Simulation summary

hexagonal Ta₅N₆ (space group P6₃/mcm, #193), (112̄0) face | GGA-PBEsol | work function: 3.84 eV
tetragonal MgAl₂GeN₄ (space group I4̄2m, #121) | r2SCAN meta-GGA | κ_L along a at 300 K (BTE, r2SCAN): 93.58 W/mK | lattice contribution to the thermal conductivity along b at 300 K (Boltzmann transport, r2SCAN meta-GGA): 93.58 W/mK | κ_L,c(300 K) from DFT (r2SCAN) + phonon BTE: 89.98 W/mK | mean free path above which phonons carry half of the heat at 300 K (Boltzmann transport, r²SCAN): 192.2 nm | isotope-pure κ_ph at T = 300 K, averaged over directions (BTE, r2SCAN): 104.70 W/mK | fractional four-phonon contribution to the inverse lifetime of heat-carrying phonons at 300 K from Boltzmann transport theory at the r2SCAN level: 1.5 %
MnCo3Ga4 (space group I4/mmm) | r2SCAN meta-GGA | net magnetic moment μ: 0.00 μ_B/atom
Y5Ti3N8 (space group R-3m) | phonons alone in r²SCAN, at 300 K | r2SCAN electron mean free path at 300 K, including any spin-orbit correction: 3.5 nm | phonon-limited electrical resistivity at 300 K (r2SCAN, including any spin-orbit correction): 41.46 μΩ·cm
chalcopyrite InGaP₂ (space group I4̄2d, #122) | an optimally tuned hybrid (PBE-based, with a spin-orbit correction) | computed energy difference ΔE_g between the smallest direct and fundamental band gaps using the optimally tuned (OT) hybrid: 0.00 eV
cubic Cs₂HgAlBr₆ (space group Fm3̄m, #225) | r²SCAN+rVV10 | a-axis plasma energy ħω_p: 2.06 eV | plasma frequency along the b axis: 2.06 eV | plasma frequency along the c axis: 2.06 eV | largest principal value of the plasma frequency tensor: 2.06 eV
tetragonal V₂Ni (space group P4₂/mnm, #136) | r2SCAN meta-GGA | cell volume per atom: 12.2 Å^3/atom
hexagonal Ti₃SiN₂ (space group P6₃/mmc, #194), (101̄0) face | r2SCAN meta-GGA | work function: 3.35 eV
tetragonal Ca₄MgPb₃ (space group I4/mcm, #140) | the bands' velocities (r²SCAN, with PBEsol's spin-orbit correction) | plasma frequency (r2SCAN, with any SOC correction): 1.91 eV
RhSn2 (space group I4/mcm) | r2SCAN meta-GGA | computed band-gap energy: 0.00 eV; vs lab value: band gap 0 eV (C16, a metal, no gap)
tetragonal Mg₃₀FeNbO₃₂ (space group P4/mmm, #123) | r²SCAN+U (remark: the magnetic order is undecided) | maximum local magnetic moment: 3.44 μ_B | net magnetization: 0.02 T | E(lowest non-FM order) − E(FM): -3 meV per magnetic atom
orthorhombic La₃AlS₆ (space group Cmc2₁, #36) | Boltzmann equation in r²SCAN+rVV10 | off-diagonal share of the lattice thermal conductivity at 300 K from r2SCAN Boltzmann transport: 4.88 % | ratio of κ_L in the most conductive direction to that in the least conductive at 300 K (Boltzmann transport, r²SCAN): 1.39 | smallest eigenvalue of the κ_L tensor at 300 K (r2SCAN-BTE): 2.82 W/mK | mean relative spectral width of the phonon modes at 300 K from Boltzmann transport theory at the r²SCAN level: 1.52 % | average lattice thermal conductivity at 300 K (r2SCAN+rVV10): 3.36 W/mK
Rh3Sb (space group Pm-3m) | r2SCAN meta-GGA | compression modulus: 227 GPa
orthorhombic Sr₃Al₂Sn₂ (space group Immm, #71) | Meep, on r²SCAN+rVV10 | extinction ratio of the wire grid at 248 nm: 18.6 dB | wire-grid polarizer transmittance at 248 nm: 43 %
BaPb2Bi2 (space group I4/mmm) | r²SCAN+rVV10 | ρ: 8.84 g/cm³ | signed distance to the hull of all other phases (positive above): 70 meV per atom | crystal binding energy relative to isolated atoms: 3.13 eV/atom | density of states at the Fermi level: 0.51 per eV per atom
MgZn2-type ScFe₂ | r2SCAN meta-GGA | compression modulus: 111 GPa
Ca2SnO4 (space group Pbam) | an optimally tuned hybrid with spin-orbit coupling | computed band-gap energy: 5.33 eV; vs lab value: band gap 5.05 eV
orthorhombic TlPb₃Se₄ (space group Cmmm, #65) | r²SCAN+rVV10 | a-axis plasma energy ħω_p: 3.20 eV | plasma frequency along the b axis: 2.46 eV | plasma frequency along the c axis: 3.20 eV | largest principal value of the plasma frequency tensor: 3.20 eV
orthorhombic Sc₅Si₂Sb₂ (space group Cmce, #64) | r2SCAN meta-GGA | compression modulus: 79 GPa
LiNbO3-type ZnSnO₃ (space group R3c, #161) | HSE06 hybrid DFT | cell volume per atom: 11.2 Å^3/atom
triclinic ZrSn₄O₁₀ (space group P1̄, #2) | r²SCAN with the gap of HSE06, with independent particles | k_film(633 nm): 0.00 | film n at 633 nm: 1.99
orthorhombic ErSi (space group Cmcm, #63) | optB86b-vdW | cell volume per atom: 20.7 Å^3/atom; vs lab value: volume 20.52 Å³/atom (diffraction)
orthorhombic Ga₂GeO₅ (space group Pnnm, #58) | Boltzmann equation in r²SCAN | off-diagonal share of the lattice thermal conductivity at 300 K from r2SCAN Boltzmann transport: 18.00 % | ratio of κ_L in the most conductive direction to that in the least conductive at 300 K (Boltzmann transport, r²SCAN): 1.45 | smallest eigenvalue of the κ_L tensor at 300 K (r2SCAN-BTE): 2.51 W/mK | mean relative spectral width of the phonon modes at 300 K from Boltzmann transport theory at the r²SCAN level: 3.40 % | directionally averaged lattice contribution to the thermal conductivity at 300 K (DFT, r2SCAN): 3.19 W/mK
rhombohedral BiScS₃ (space group R3c, #161) | r²SCAN+rVV10 | net magnetic moment μ: 0.00 μ_B/atom
rhombohedral ZnGaAsS (space group R3m, #160) | DD-r²SCANH with spin-orbit coupling | DD-r2SCANH minimum direct gap minus fundamental gap: 0.00 eV
kesterite-type Cu₂ZnSnS₄ | HSE06 hybrid DFT | computed band-gap energy: 1.34 eV
monoclinic CoAs₂ | r2SCAN meta-GGA | ρ: 7.54 g/cm³ | signed distance to the hull of all other phases (positive above): -24 meV per atom | crystal binding energy relative to isolated atoms: 3.77 eV/atom; vs lab value: density 7.479 g/cm³ (deformed marcasite, 299 K)
pyrochlore Hg₂Nb₂O₇, gap: HSE06, wavelength: 589, thickness: 500 | an independent-particle absorption spectrum (r²SCAN, shifted to HSE06's gap) | computed energy of the absorption threshold above the fundamental gap: 0.62 eV | refractive index at 589 nm: 2.57 | Δn(589 nm): 0.000
orthorhombic TiTcB₂ (space group Pnma, #62) | r2SCAN meta-GGA | ρ: 6.58 g/cm³ | signed distance to the hull of all other phases (positive above): 158 meV per atom | crystal binding energy relative to isolated atoms: 6.52 eV/atom | density of states at the Fermi level: 0.37 per eV per atom
rock-salt KH | HSE06 hybrid DFT | computed smallest direct band-gap energy E_g,dir: 4.50 eV
zinc-blende ZnTe | r2SCAN meta-GGA | κ_L along a at 300 K (BTE, r2SCAN): 18.97 W/mK | lattice contribution to the thermal conductivity along b at 300 K (Boltzmann transport, r2SCAN meta-GGA): 18.97 W/mK | κ_L,c(300 K) from DFT (r2SCAN) + phonon BTE: 18.97 W/mK | mean free path above which phonons carry half of the heat at 300 K (Boltzmann transport, r²SCAN): 459.8 nm | isotope-pure κ_ph at T = 300 K, averaged over directions (BTE, r2SCAN): 19.78 W/mK | fractional four-phonon contribution to the inverse lifetime of heat-carrying phonons at 300 K from Boltzmann transport theory at the r2SCAN level: 23.0 %; vs lab value: thermal conductivity 18 W/(m K) (300 K), thermal conductivity 0.18 W/(cm K) (300 K, lattice part)
Sr3Au11 (space group Immm) | r2SCAN meta-GGA | E_form: -0.56 eV/atom